Simulation summary

Crystal	Space group	Method	Remark	V/N [A^3/atom]	experiment
HfSn2S5Se	Cm, monoclinic	PBE+D3(BJ)	-	22.9	-
EuGe2-type CaSi2	-	PBE	-	21.6	volume 22.25 Å³/atom (diffraction)
CrP	P63/mmc, hexagonal	SevenNet-l3i5 (machine-learned potential)	doubtful: it relaxed to a cell whose proportions differ from the given one's by over 8%	11.7	CrP (Pnma): volume 12.47 Å³/atom (diffraction)
InAlGa2AsPSb2	Cm	AM05	-	26.4	-
M'-YTaO4	P2/c	PET-OMAD-S (machine-learned potential)	-	12.1	volume 12.22 Å³/atom (diffraction)
Ca3MgF8	Pm-3m, cubic	PBEsol	-	12.4	-
SnSiC2	P-4m2	PBE	-	13.2	-
Ba2F2BrI	P4mm	r²SCAN	-	27.8	-